Task: estimate the r²SCAN result for the sodium niobium nitride NaNbN2 (space group No. 155).
Answer: ΔEf -0.92 eV per atom

Q: What does HSE06 give for the silver copper tantalum oxide AgCuTa2O6 (space group No. 12)?
A: The ΔEf is -2.16 eV per atom.

Task: estimate the r²SCAN result for the Ir-Ga compound Ir2Ga (space group No. 62).
Answer: ΔEf -0.21 eV per atom

Task: estimate the r²SCAN result for Cu3AsS4 (space group No. 160).
Answer: ΔEf -0.12 eV per atom
Experimentally, Cu3AsS4 (Pmn21) has a formation enthalpy of -172.2 kJ/mol, or -0.2231 eV/atom (powder, 298 K, EMF).

Q: What does r²SCAN give for the hafnium iron silicide Hf2Fe3Si (space group No. 194)?
A: The ΔEf is -0.48 eV per atom.

Task: estimate the r²SCAN+U result for chromium ferrite (space group No. 74).
Answer: ΔEf -1.90 eV per atom

Q: What does r²SCAN give for Ti14W4B4C17 (space group No. 164)?
A: The ΔEf is -0.76 eV per atom.

Q: What does r²SCAN give for CaLaCu4 (space group C2/m)?
A: The ΔEf is -0.14 eV per atom.

Q: What does r²SCAN give for MnBeZn14Ge16As24P8 (space group No. 1)?
A: The ΔEf is -0.24 eV per atom.

Q: What does r²SCAN give for the zirconium boride Zr2B3 (space group No. 63)?
A: The ΔEf is -0.93 eV per atom.

Q: What does HSEsol give for LiSr2SiH (space group No. 194)?
A: The ΔEf is -0.37 eV per atom.

Q: What does r²SCAN give for the Au-Al-Pb compound Au2Al3Pb (space group No. 129)?
A: The ΔEf is -0.35 eV per atom.

Task: estimate the r²SCAN+rVV10 result for LaAsO3 (space group P21/m).
Answer: ΔEf -2.73 eV per atom

Q: What does r²SCAN+rVV10 give for HfNbS4 (space group P2/m)?
A: The ΔEf is -1.45 eV per atom.

Q: What does r²SCAN give for Ca5Si2Sb (space group No. 140)?
A: The ΔEf is -0.81 eV per atom.

Task: estimate the r²SCAN+rVV10 result for the strontium protactinium nitride Sr4PaN4 (space group No. 12).
Answer: ΔEf -1.22 eV per atom